DFT results

* In₄Ga₂Sb₃As₃ in P3m1: PBEsol E_f -0.1 eV/atom
* K₂Li₂ThO₄ in C2/m, -2.25% biaxial strain in the (001) plane, other dimensions held: r2SCAN (remark: without LO-TO splitting) highest phonon wavenumber at q = 0 (without LO–TO splitting) 579 1/cm
* Tl2Ga2Se3Te in R3m: LDA volume per atom 28 A^3/atom
* indium phosphide, +5.4% shear strain between [001] and [110]: TM ΔE vs. the undeformed cell 9.381 meV per atom, shearing stress (τ) 2.106 GPa
* Mg₂AuIn in Cmmm: vdW-DF3-opt1 volume per atom 20 A^3/atom
* Cu6TaVTe8 in P-4m2: PBEsol bulk modulus 36 GPa
* BaNiIn in P6₃/mmc: r2SCAN+rVV10 mean density of states in a window of roughly ±0.2 eV centred on EF 0.809 states/eV per atom
* CuZrSe₂ in P3̄m1: r2SCAN theoretical VBM–CBM gap 0.0 eV
* Au₄AgIn in C2/m: PET-OMat-S (machine-learned potential) modulus of rigidity (Hill average) 14.81 GPa, aggregate Young's modulus Y (VRH) 42.49 GPa, Poisson's ratio (Hill) 0.434, longitudinal wave velocity of the polycrystalline aggregate 2.910 km/s, polycrystalline transverse sound velocity 0.991 km/s, Debye temperature from elastic constants 126.8 K
* Mg2HgZnSe4 in Pmm2: r2SCAN static dielectric constant 10
* HfPt₆Ga in P4/mmm: PET-OMat-S (machine-learned potential) second-order elastic constant C44 100.8 GPa, Poisson's ratio (Hill) 0.343, longitudinal wave velocity of the polycrystalline aggregate 4.048 km/s, polycrystalline transverse sound velocity 1.979 km/s, Debye temperature from elastic constants 263.2 K
* gadolinium scandate in Pnma, -2% uniaxial strain along [001]: HSE06 maximum local spin moment 6.926 μ_B, ΔE vs. the undeformed cell 3.591 meV per atom, uniaxial stress (tension positive) -4.514 GPa
* LiAlS2 in P3m1: r2SCAN lowest optical phonon frequency at Γ (imaginary shown as negative) 152.0 1/cm, mean phonon thermal conductivity κph at a temperature of 300 K 7.478 W/(m K), lattice contribution to the thermal conductivity normal to the c axis at 300 K 8.593 W/(m K), lattice thermal conductivity parallel to c (300 K) 5.247 W/(m K), mean phonon thermal conductivity κph at 300 K, excluding phonon-isotope scattering 7.528 W/(m K)
* Ba₃Be₃AsP₂H₃ in R3: MACE-MPA-0 (machine-learned potential) volume per atom 18 A^3/atom
* triiron aluminide in Fm3̄m: HSE06 lowest optical phonon frequency at Γ (imaginary shown as negative) 175.1 1/cm
* CaAgP in P6₃/mmc: PBEsol bulk modulus 70 GPa
* Ge₃Se in Cmcm: PBEsol theoretical VBM–CBM gap 0.0 eV
* In3GaP2Sb2 in Pmm2: vdW-DF-C09 volume per atom 29 A^3/atom
* ZrPd₂Sn in Fm3̄m: HSE06 mean density of states in a window of roughly ±0.2 eV centred on EF 0.331 states/eV per atom, average band velocity magnitude at EF 5.969 10⁵ m/s
* AlTaO4 in C2/m: PBEsol volume per atom 12 A^3/atom [experiment: volume 11.73 Å³/atom (diffraction)]
* TaNb₂N in Cmmm: r2SCAN crystal density 10.62 g/cc, mean NN distance 2.152 angstrom, lattice constant a 4.596 angstrom, b-axis lattice constant 8.810 angstrom, lattice parameter c 2.942 angstrom, average nearest-neighbor distance at the 2-coordinate Nb site 2.104 angstrom
* NaGaIn₂Cl₆ in R3̄: r2SCAN lowest optical phonon frequency at Γ (imaginary shown as negative) 37.89 1/cm, mean high-frequency relative permittivity 3.702, direction-averaged n(0) 1.924, birefringence Δn (ne − no) 0.052
* SiP in R-3m: r2SCAN+D3(BJ) volume per atom 20 A^3/atom [experiment: SiP (Cmc21): volume 20.64 Å³/atom (293 K, diffraction)]
* CsZnP in P6̄m2: LAK hole effective mass (harmonic mean over directions) 0.285 mₑ